Sc2ZrPd (P4/mmm); DFT (r2SCAN); elastic constant C13 67.00 GPa; elastic constant C33 106.1 GPa; elastic constant C44 46.88 GPa; Poisson's ratio (Hill average) 0.305; longitudinal speed of sound in a polycrystal 4.952 km/s; transverse speed of sound in a polycrystal 2.622 km/s
anatase titanium dioxide (I4_1/amd), -1% strain applied along the [100] axis; MS0; volume 11.5 Å³ per atom; vs measured: unstrained TiO2 (I41/amd): volume 11.36 Å³/atom (diffraction)
Al4As3Sb (I-42m); DFT (PBEsol); hole mass (harmonic mean over directions) 0.209 m_e; shear modulus (Hill average) 36.08 GPa; Young's modulus (Hill average) 91.64 GPa; highest zone-centre vibration of the computed cell 370.9 cm⁻¹; median energy of the optical transitions 3.967 eV; energy relative to the P-4m2 order -1.810 meV/atom
CsNaTa2O6 (Amm2); vdW-DF-C09; computed band gap 2.19 eV
SeTe (C2/m), -1% (001) biaxial strain; r2SCAN+D3(BJ); density of states within about 0.2 eV of the Fermi level 0.260 states/eV per atom; mean Fermi velocity 8.114 10⁵ m/s; energy relative to the unstrained cell 1.138 meV/atom; mean in-plane stress, positive in tension -0.638 GPa
CaMgCo4 (F-43m), +1.5% uniaxial strain along [001], other dimensions held; DFT (PBEsol); density of states within about 0.2 eV of the Fermi level 1.220 states/eV per atom; spin polarisation near the Fermi level -74.97 %; largest spin moment on one atom 1.495 μB; magnetocrystalline anisotropy (positive for an easy axis) 0.017 meV/atom; magnetocrystalline anisotropy per volume (positive for an easy axis) 0.192 MJ/m³; orbital moment of the most magnetic element 0.098 μB
TiCo4Cu (F-43m); SevenNet-l3i5 (machine-learned potential); longitudinal speed of sound in a polycrystal 5.618 km/s; transverse speed of sound in a polycrystal 3.016 km/s; elastic Debye temperature 437.9 K
NiC2N2SeS (Cm), FM configuration; mTASK; magnetic moment 0.29 μB per atom
Co4PtNi (P-6m2); DFT (PBEsol); bulk modulus 241 GPa
Cr3Ru5B2 (P4/mbm); DFT (PBE); magnetic moment 0.42 μB per atom
GeS2 (P42/nmc), +2% uniaxial strain along [001]; HSE06+D3; volume 23.5 Å³ per atom; vs measured: unstrained GeS2 (I-42d): volume 22.88 Å³/atom (diffraction)
Pb2Ca2SbBiSe (I4mm); hybrid DFT (HSE06); computed smallest direct gap 0.889 eV
BaCr4InO7 (F-43m); DFT (r2SCAN); density 5.466 g/cm³; mean distance to the nearest neighbour 2.049 Å; lattice constant a 8.859 Å; mean distance from the Cr site to its 4 nearest neighbours 1.958 Å
Co6PdNi (Pmm2); MGGAC; magnetic moment 1.50 μB per atom
PdCo2PtGe2 (P3m1); DFT (PBEsol); bulk modulus 184 GPa
MnFe2B4 (Immm); DFT (PBEsol); formation energy -0.41 eV per atom
MgCuHfO4 (Imma); DFT (r2SCAN); formation energy -2.60 eV per atom
PdPtFeTe6 (P312); BLYP; density of states within about 0.2 eV of the Fermi level 0.618 states/eV per atom; spin polarisation near the Fermi level -34.30 %; largest spin moment on one atom 0.689 μB
SrS (Pm-3m), at 4.5 GPa; AFQMC; volume 22.3 Å³ per atom; vs measured: SrS (Fm-3m) at ambient pressure: volume 27.27 Å³/atom (diffraction)
CoPt2Cu2 (P-3m1); PBEsol+DMFT; computed band gap 0.00 eV
V3Ge (Cmcm); DFT (PBEsol); density of states within about 0.2 eV of the Fermi level 0.745 states/eV per atom; shear modulus (Hill average) 79.32 GPa; Young's modulus (Hill average) 209.8 GPa; Poisson's ratio (Hill average) 0.323; longitudinal speed of sound in a polycrystal 6.506 km/s; transverse speed of sound in a polycrystal 3.330 km/s
Cu2SiTe3 (Imm2), under 2 GPa; hybrid DFT (HSE06); volume 25.4 Å³ per atom
TeSe2 (C2); DFT (LDA); computed band gap 0.50 eV
CoPd5 (R32), under 12 GPa; DFT (LDA); volume 13.1 Å³ per atom
AgSbGa2S5, sheet, -1% biaxial strain in its plane; PBEsol+D3(BJ) (remark: doubtful); work function 3.89 eV
CoTiN2 (P3m1); TASK; computed band gap 0.00 eV
PtAuO2 (P2/m); SevenNet-l3i5 (machine-learned potential); volume 14.6 Å³ per atom
TiNiAl4 (P-1); hybrid DFT (HSE06); density of states within about 0.4 eV of the Fermi level 0.371 states/eV per atom
ordered ScInSe0.5S2.5 (Cm); optPBE-vdW; electron effective mass 0.23 electron masses
Re3S4Se2 (P3m1); r2SCAN+D3(BJ); formation energy -0.29 eV per atom
K2BaIrO5 (Immm), +0.5% (001) biaxial strain; vdW-DF-cx; density of states within about 0.2 eV of the Fermi level 0.781 states/eV per atom
Cd4ZnS5 (R3m); DFT (r2SCAN); hole mass (harmonic mean over directions) 0.386 m_e